DFT results

HSE06 run on CuPt-ordered In2AsSb (R3m), (11-20) surface, 6.8 Å film finished: theoretical E_g = 0.9 eV [experiment: InAs0.50Sb0.50 (alloy, zinc blende, F-43m): band gap = 0.11 eV (film, 5 K, magneto-infrared transmission)]
PBE0@PBE run on orthorhombic CdZn3S2Te2 (Cmm2) finished: theoretical E_g = 2.1 eV
r2SCAN run on orthorhombic BaAg2SnSe4 (I222) finished: theoretical E_g = 0.5 eV [experiment: band gap = 1.42 eV (orthorhombic)]
rSCAN run on copper (Cu), (111) face, 6.3 Å thick finished: theoretical E_g = 0.0 eV [experiment: bulk Cu (Fm-3m): band gap = 0 eV (a metal, no gap)]
GLLB-SC run on trigonal CdZnTe2 (P3m1) finished: theoretical E_g = 1.3 eV
rev-vdW-DF2 run on trigonal InGaSe2 (P3m1), 2D sheet, 3 layers thick finished: theoretical E_g = 0.6 eV
HSE06@PBE run on Ag2AlF5 (P4/mmm) finished: theoretical E_g = 3.8 eV
HSE06@PBE run on trigonal Na2PdC2 (P-3m1) finished: theoretical E_g = 1.7 eV [experiment: smallest direct gap = 2.09 eV (powder, diffuse reflectance)]
PBE run on PtZnGa8, thin (010)-oriented layer, slab thickness of about 12 Å, surface indexed in the ordered cell finished: theoretical E_g = 0.0 eV
WC run on Hf2ReS3Se3, sheet finished: theoretical E_g = 0.0 eV
HSE06 run on monoclinic titanium orthosilicate (TiSiO4) (P21) finished: theoretical E_g = 5.9 eV
HSE06@PBE run on RbGaF4, thin (100)-oriented layer, ca. 7 Å thick, in the ordered crystal's own setting, outermost F sites occupied by Cl finished: theoretical E_g = 6.8 eV